Task: estimate the r²SCAN+rVV10 result for hexagonal Au4Cs (P-6m2, #187).
Answer: E_form -0.09 eV per atom

Task: estimate the DFT-HSE06 result for Ca3Lu2Ta2Mo3O20 (C2/c).
Answer: calculated lowest direct bandgap 4.80 eV, volumetric mass density 6.26 g/cc and E_hull (compound itself excluded from the hull) 13 meV/atom

Q: What does DFT-r2SCAN give for Cs2NaAcF6 (Fm-3m)?
A: The compression modulus is 33 GPa.

Task: estimate the r²SCAN+rVV10 result for orthorhombic AlSiP (Pmn2_1, #31).
Answer: E_form -0.43 eV per atom

Q: What does DFT-r2SCAN give for rhombohedral Be4ZnTe5 (R3m, #160) (temperature: 300)?
A: The κL along c at room temperature (r2SCAN-BTE) is 15.59 W/(m·K) and the r2SCAN isotope effect P = (κ_pure − κ_nat)/κ_nat on the lattice thermal conductivity at room temperature is 22.6 %.

Task: estimate the DFT-r2SCAN result for orthorhombic Ac2OTe4 (Amm2, #38).
Answer: minimum plasma frequency over polarization directions 0.01 eV, median-to-maximum ratio of the plasma frequencies along the three principal axes 1, solar absorptivity of a planar surface 41 %, luminous transmittance in daylight (10 nm film) 87 %, −ε1/ε2 at 633 nm 1.80 and reflectivity R(λ = 633 nm) 66 %

Q: What does DFT-r2SCAN give for orthorhombic Al5Au3Y2 (Cmc2_1, #36)?
A: The electrical resistivity due to phonon scattering at room temperature along the least resistive direction is 15.72 μΩ cm, the ratio of the resistivity along the least conductive direction to that along the most conductive is 8.74, the Ziman resistivity ρe-ph at T = 77 K (r²SCAN) is 5.01 μΩ cm, the phonon-limited (1/ρ)(dρ/dT) at room temperature from r2SCAN is 0.368 % per K, the Drude relaxation time at room temperature (r2SCAN) is 13.6 fs and the ħω_p (r²SCAN) is 3.35 eV.

Task: estimate the DFT-HSE06 result for KCaVO4 (P-1).
Answer: calculated electronic band gap 5.56 eV

Task: estimate the DFT-r2SCAN result for a hexagonal Zn5Pd(10-10) slab (P-62m, #189).
Answer: vacuum work function 4.06 eV

Task: estimate the G0W0 with spin-orbit coupling result for Cd4OS3 (Pmn21).
Answer: calculated electronic band gap 1.95 eV

Task: estimate the r²SCAN+U result for tetragonal MnAg2O3 (P4_12_12, #92).
Answer: average volume per atom 12.9 A^3/atom

Task: estimate the r²SCAN+rVV10 result for tetragonal ordered Mg0.5Hg0.5SnP2 (I-4, #82).
Answer: lattice contribution to the thermal conductivity at room temperature, maximized over direction (Boltzmann equation, r2SCAN functional) 4.81 W/(m·K)

Task: estimate the r²SCAN+rVV10 result for orthorhombic Ir2RhNi2 (Cmcm, #63).
Answer: median-to-maximum ratio of the plasma frequencies along the three principal axes 0.95, solar absorptivity of a planar surface 23 %, luminous transmittance in daylight (10 nm film) 9 %, −ε1/ε2 at 633 nm 0.69, reflectivity R(λ = 633 nm) 77 % and 633 nm reflectivity contrast between light polarizations 2 points

Q: What does r²SCAN+rVV10 give for Tl3AsSe3 (R3m)?
A: The volumetric mass density is 7.63 g/cc, the E_hull (compound itself excluded from the hull) is -24 meV/atom and the crystal binding energy relative to isolated atoms is 2.97 eV per atom.
Measurements on Tl3AsSe3 (R3m) find a density of 7.7 g/cm³.

Q: What does DFT-r2SCAN give for rhombohedral MoBiN3 (R3c, #161)?
A: The average volume per atom is 13.3 A^3/atom.

Q: What does DFT-r2SCAN give for orthorhombic AlNa3As2 (Ibam, #72)?
A: The E_form is -0.66 eV per atom.

Q: What does DFT-HSE06 give for rhombohedral ordered Hg0.5Cd0.5O (R-3m, #166)?
A: The E_form is -0.69 eV per atom.

Q: What does r²SCAN+rVV10 give for orthorhombic WCuAgTe4 (I222, #23) (temperature: 300)?
A: The κL along c at room temperature (r2SCAN-BTE) is 0.86 W/(m·K).

Task: estimate the DFT-r2SCAN result for cubic Laves phase Co2Lu (without spin polarization).
Answer: average volume per atom 13.9 A^3/atom
When Co2Lu (Fd-3m) is measured, the volume is 15.06 Å³/atom (diffraction).

Q: What does DFT-r2SCAN give for hexagonal AlBe2 (P6_3/mmc, #194)?
A: The E_form is 0.06 eV per atom.

Task: estimate the DFT (LDA) result for LaRh3B (Pm-3m).
Answer: average volume per atom 14.7 A^3/atom
When LaRh3B (Pm-3m) is measured, the volume is 15.27 Å³/atom (diffraction).

Task: estimate the DFT-r2SCAN result for a rhombohedral ordered Au3Sn0.5Ge1.5Si3P6(11-20) slab (R3m, #160).
Answer: vacuum work function 4.96 eV

Q: What does DFT-r2SCAN give for rhombohedral Ir3RhSb4Se4 (R3, #146)?
A: The volumetric mass density is 10.19 g/cc, the E_hull (compound itself excluded from the hull) is 1 meV/atom and the crystal binding energy relative to isolated atoms is 4.49 eV per atom.

Q: What does r²SCAN+rVV10 give for tetragonal ZnCu2I4 (I-42m, #121)?
A: The dn_avg/dP is 29.56 10⁻³ per GPa, the max. stress optical coefficient (SOC) is 48.8 per TPa, the maximum acousto-optical figure of merit n⁶p²/(ρv³) for longitudinal sound waves is 51.10 10⁻¹⁵ s³/kg and the maximum Brillouin figure of merit n⁷p²/(ρv) is 796.3 10⁻⁹ m² s/kg.